We ran DFT-PBEsol on MgHgGe2P4 [I-4] (+2.4% uniaxial strain along [001]) and found that its CBM effective mass is 0.09 m_e.
When Pt5Ag3 [R-3m, no. 166] is calculated with MACE-MPA-0 (machine-learned potential), the bulk elastic modulus is 182 GPa.
We ran mBEEF on NaLi2AcSb2 [P-3m1, no. 164] and found that its harmonic average of the effective mass of holes over crystal directions is 0.305 m_e.
When oxide argyrodite Li6PO5Br (+1.5% (001) biaxial strain) is calculated with SevenNet-0 (machine-learned potential), the strain energy per atom is 1.586 meV/atom and the average of the two in-plane principal stresses (tension taken as positive) is 1.459 GPa.
When C18H12N6NiS4 [P-1] (at 4 GPa) is calculated with r2SCAN+rVV10, the V/N is 10.4 Å³/atom. Measurements on C18H12N6NiS4 (P-1) at ambient pressure find a volume of 12.44 Å³/atom (100 K, diffraction).
We ran DFT-r2SCAN on In3GaAl6As6Sb4 [C2] (+2% uniaxial strain along [100], other dimensions held) and found that its CBM effective mass is 0.08 m_e.
We ran DFT-r2SCAN on B7N5P2 [R3m, no. 160] (+0.75% (11-20) biaxial strain) and found that its computed VBM–CBM gap is 0.00 eV.
We ran BEEF-vdW on CdCo3V4O12 [Im-3, no. 204] (remark: doubtful: it includes the strain energy of another functional's geometry) and found that its heat of formation is -1.72 eV/atom.